Simulation summary

Within HSE06 hybrid DFT, rhombohedral CaHgBr2 in #166 is found to have a theoretical minimum direct band gap of 4.231 eV and a mh* (harmonic average over directions) of 1.289 m₀.

A neutral Ni-on-Pd antisite defect (Ni_Pd) (next to 2 Fe, 4 Ni and 6 Pd) in monoclinic FePd2Ni in #10 (32-site supercell) was studied in r2SCAN+rVV10, where its electronic density of states near the Fermi level (within about 0.4 eV) equals 0.795 states/eV per atom, its electron spin polarization in an energy window around EF equals -61.95 %, its total spin moment per cell equals 36.69 μ_B and its largest local magnetic moment (spin contribution) equals 3.285 μ_B.

Within r2SCAN meta-GGA, monoclinic In2Ga4As5Sb in #6 is found to have an a-axis length of 7.250 angstrom, a b of 4.152 angstrom and a lattice parameter c of 10.21 angstrom.

HfSiS in P4/nmm was studied in DFT (PBEsol), where its theoretical band gap equals 0.00 eV. Measurements on it find a band gap of 0 eV (PbFCl-type tetragonal, metallic, no gap).

Within DFT (PBEsol), trigonal Ru5Ni3 in #156 is found to have an a-axis length of 2.652 angstrom, a lattice parameter c of 16.32 angstrom, a density of 11.39 g cm⁻³, a mean NN distance of 2.530 angstrom and a shortest interatomic distance of 2.454 angstrom.

A (110)-oriented surface of monoclinic PdAu2Sn2Sb2 in #12 (d_slab = 3.9 Å) was studied in PBEsol+DMFT, where its largest local d moment surviving at long times in the paramagnet equals 0.007 μ_B, its largest instantaneous d-shell magnetic moment equals 0.647 μ_B and its ratio of the quasiparticle effective mass to the band mass equals 1.003.

Bi replacing Te (Bi_Te) (next to 2 Cd and 2 Hg) in triclinic Cd5Hg3Se6Te2 in #1 (on 1 of 4 sublattice sites) was studied in r2SCAN meta-GGA (remark: doubtful), where its ΔE_sub equals 1.68 eV.

Within DFT-LDA, Re replacing Mn (Re_Mn) in tetragonal ScMnGe in #129 (on 1 of 8 sublattice sites) is found to have an electronic density of states near the Fermi level (within about 0.4 eV) of 0.874 states/eV per atom, an electron spin polarization in an energy window around EF of -5.50 %, a total spin moment per cell of 13.41 μ_B and a largest local magnetic moment (spin contribution) of 2.029 μ_B.